First-principles data

Task: estimate the DFT (r2SCAN) result for tetragonal AlGaNi₂Co₂Ti₂ (P4̄m2).
Answer: bulk modulus K 177 GPa

Task: estimate the DFT (r2SCAN) result for Al8Si (I4/mmm).
Answer: bulk modulus K 93 GPa

Task: estimate the DFT (r2SCAN) result for rhombohedral Sn₂Ti₅N₃ (R3̄m).
Answer: bulk modulus K 165 GPa

Task: estimate the DFT (r2SCAN) result for tetragonal Ir₂WMg (P4/mmm).
Answer: bulk modulus K 210 GPa

Q: What does DFT (r2SCAN) give for LaYRh2In4 (Amm2)?
A: The bulk modulus K is 89 GPa.

Task: estimate the DFT (r2SCAN) result for rhombohedral YbAl₃B₄O₁₂ (R32).
Answer: bulk modulus K 205 GPa

Task: estimate the DFT (r2SCAN) result for rhombohedral Ga₄AuPd₃ (R3).
Answer: bulk modulus K 138 GPa

Task: estimate the DFT (r2SCAN) result for HfVW (Imma).
Answer: bulk modulus K 195 GPa

Q: What does DFT (r2SCAN) give for tetragonal CoFeLa₂Si₂ (P4̄m2)?
A: The bulk modulus K is 49 GPa.

Task: estimate the DFT (r2SCAN) result for tetragonal Ru₂MnSc (P4/mmm).
Answer: bulk modulus K 168 GPa

Task: estimate the DFT (r2SCAN) result for cubic Ru₄Cu₃O₁₂ (Im3̄).
Answer: bulk modulus K 241 GPa

Q: What does DFT (r2SCAN) give for tetragonal ZnCuSrGe₂ (I4̄m2)?
A: The bulk modulus K is 73 GPa.

Task: estimate the DFT (r2SCAN) result for monoclinic SnGa₄ (C2/m).
Answer: bulk modulus K 53 GPa

Q: What does r2SCAN+U give for Sr2CoGaO5 (Cmc21)?
A: The bulk modulus K is 106 GPa.

Task: estimate the r2SCAN+U result for spinel Cr₂CoO₄ (Fd3̄m).
Answer: bulk modulus K 198 GPa
Measurements on it find a bulk modulus of 209 GPa (powder, synchrotron XRD in diamond anvil cell).

Q: What does r2SCAN+rVV10 give for monoclinic BiPS₄ (P2₁/c)?
A: The bulk modulus K is 21 GPa.

Task: estimate the DFT (r2SCAN) result for monoclinic W₂SnO₈ (P2/c).
Answer: bulk modulus K 118 GPa

Q: What does r2SCAN+rVV10 give for triclinic ZrBr₂ (P1̄)?
A: The bulk modulus K is 27 GPa.

Task: estimate the r2SCAN+rVV10 result for AgOCN (P21/m).
Answer: bulk modulus K 25 GPa

Task: estimate the DFT (r2SCAN) result for rhombohedral ScGdO₃ (R3̄).
Answer: bulk modulus K 159 GPa

Q: What does DFT (r2SCAN) give for tetragonal InPt₄P (P4/mmm)?
A: The bulk modulus K is 180 GPa.

Task: estimate the DFT (r2SCAN) result for Sc6GeP2Te3 (C2/m).
Answer: bulk modulus K 80 GPa

Q: What does r2SCAN+rVV10 give for Nd4Bi3 (I-43d)?
A: The bulk modulus K is 59 GPa.

Q: What does DFT (r2SCAN) give for AgCuIn2Sn2S8 (Imm2)?
A: The bulk modulus K is 74 GPa.

Q: What does DFT (r2SCAN) give for orthorhombic AlRuHf (Cmcm)?
A: The bulk modulus K is 172 GPa.

Q: What does DFT (r2SCAN) give for monoclinic Ga₂Ge₂O₇ (C2/m)?
A: The bulk modulus K is 175 GPa.

Task: estimate the r2SCAN+U result for trigonal RuFeSrO₆ (P312).
Answer: bulk modulus K 106 GPa

Q: What does DFT (r2SCAN) give for hexagonal Sn₂NbHf₆ (P6̄2m)?
A: The bulk modulus K is 112 GPa.

Task: estimate the r2SCAN+U+rVV10 result for triclinic Cr₃In₂F₈ (P1̄).
Answer: bulk modulus K 17 GPa

Task: estimate the DFT (r2SCAN) result for tetragonal InNi₂CoC (P4/mmm).
Answer: bulk modulus K 201 GPa

Task: estimate the DFT (r2SCAN) result for tetragonal SnNiBaGe₂ (I4mm).
Answer: bulk modulus K 70 GPa

Q: What does DFT (r2SCAN) give for orthorhombic ZnCuMg (Imma)?
A: The bulk modulus K is 92 GPa.
Measurements on ZnCuMg (phase not stated) find a bulk modulus of 58 GPa.